Calculated properties

Crystal & Space group & Functional & Result & experiment \\
\hline
PbSiO$_{3}$ & #221 & r2SCAN & V/N 10 Å³/atom & PbSiO3 (P2/c): volume 14.93 Å³/atom (diffraction) \\
NbMnAs & #129 & r2SCAN & largest atomic magnetic moment 2.45 Bohr magnetons; magnetization 0.58 T; magnitude of the spin polarization at the Fermi level 1 %; E(lowest non-FM order) − E(FM) 4.7 meV per magnetic atom & - \\